DFT results

Task: estimate the r2SCAN+rVV10 result for Ga1 La3 Mn1 Se7 (P6₃, #173).
Answer: bulk modulus 54 GPa

Task: estimate the r2SCAN+rVV10 result for La5AlTe4 (I4/m).
Answer: bulk modulus 56 GPa

Task: estimate the r2SCAN result for Ge1 O4 Sr2 (P2₁/c, #14).
Answer: bulk modulus 88 GPa

Task: estimate the PBEsol result for C4 Nb3 Ta2 (C2/m, #12).
Answer: bulk modulus 269 GPa

Q: What does r2SCAN give for Er3InS6 (Cmc21)?
A: The bulk modulus is 71 GPa.

Measurements on GaP (F-43m) find a bulk modulus of 88.2 GPa (300 K, from measured elastic constants).
Q: What does r2SCAN give for wurtzite GaP?
A: The bulk modulus is 87 GPa.

Q: What does r2SCAN+rVV10 give for Ca3 Ga2 S6 (R-3m, #166)?
A: The bulk modulus is 46 GPa.

Task: estimate the r2SCAN+U+rVV10 result for Cu2 O5 V1 (P2₁/c, #14).
Answer: bulk modulus 62 GPa